compound  symmetry  case  theory  remark  result  experimental value
orthorhombic TaRuAlCo  Pmmm  -  r2SCAN  -  magnetic moment 0.25 μB/atom  -
trigonal NaLi5P2  P3m1  -  PBEsol  -  formation energy -0.61 eV/atom  -
cubic Cs2SiF6 (cesium silicofluoride)  Fm-3m  ε_[111] = +1%, uniaxial  HSE06  -  calculated band gap 9.40 eV  -
LuAuH2F2  R3m  -  SevenNet-0+D3(BJ) (machine-learned potential)  doubtful: it relaxed to a cell whose proportions differ from the given one's by over 8%  volume 15.8 Å³/atom  -
Sc2BiSbSe4Te2  -  2D sheet, under an in-plane biaxial strain of +2%  HSE06  -  calculated smallest direct gap 1.902 eV  -
rhombohedral YAlN2  R3m  -  PBEsol  -  elastic constant C44 -3.62 GPa  -
tetragonal MgLi5P  P4/mmm  -  PET-OMat-S (machine-learned potential)  without LO-TO splitting  highest zone-center phonon 427 cm-1  -
monoclinic ZrGeSiO6  P2  -  r2SCAN  -  volume 18.2 Å³/atom  -
orthorhombic Rh2Co4CuAl7  Amm2  shear strain of +1.8% between the [100] and [010] directions  PBEsol  -  mean distance to the nearest neighbour 2.458 Å; shortest distance from Rh to its first shell of neighbours 2.480 Å; longest distance from Rh to its first shell of neighbours 2.953 Å  -
trigonal Rb4ZrPtBr12  P-3m1  -  PBEsol  -  electron effective mass 0.82 m_e  -
rhombohedral Y3Mn2Bi3O14  R-3m  -  PBE+U  -  volume 13.8 Å³/atom  -
monoclinic Mg2GeSiN4  Pc  10 GPa  r2SCAN  -  static dielectric constant 7.9  -
monoclinic Li2TeO3 (lithium tellurite)  Cc  -  LDA  -  volume 11.7 Å³/atom  Li2TeO3 (C2/m): volume 27.53 Å³/atom (diffraction)
monoclinic HfTi3O8  P2/m  -1% isotropic strain within the (001) plane  PBE  doubtful  electron effective mass 0.89 m_e  -
orthorhombic CaMgAsI  Pmm2  -  r2SCAN  -  calculated smallest direct gap 1.776 eV  -
hexagonal Na2MgHg  P6_3/mmc  -  LDA  without LO-TO splitting  highest zone-center phonon 211 cm-1  -
In3GaSe3S  -  sheet, -0.75% biaxial strain in its plane  HSE06  doubtful  ionization potential 6.49 eV  -
orthorhombic TiSi (titanium monosilicide)  Cmmm  5 GPa  LDA  -  density of states within about 0.2 eV of the Fermi level 0.493 states/eV per atom  -
hexagonal SiSn  P6_3mc  -  SevenNet-l3i5 (machine-learned potential)  -  transverse speed of sound in a polycrystal 2.475 km/s; elastic Debye temperature 269.5 K  -
Sn3SiC2  P3m1  at 3 GPa  PBE  -  volume 18.4 Å³/atom  -
Ta3NbS7Se  P3m1  -  LDA  doubtful: it includes the strain energy of another functional's geometry  formation energy -1.17 eV/atom  -
orthorhombic Ni3Cu3Sn2  Pmm2  -  LDA  -  density of states within about 0.2 eV of the Fermi level 0.485 states/eV per atom  -
SnO (tin(II) oxide)  -  2D sheet, under an in-plane biaxial strain of -1%  PBE  -  electron affinity 2.38 eV  -
trigonal Hf4S2Se3Te3  P3m1  in the Ti4S2Se3Te3 lattice  r2SCAN  -  density of states within about 0.4 eV of the Fermi level 0.412 states/eV per atom  -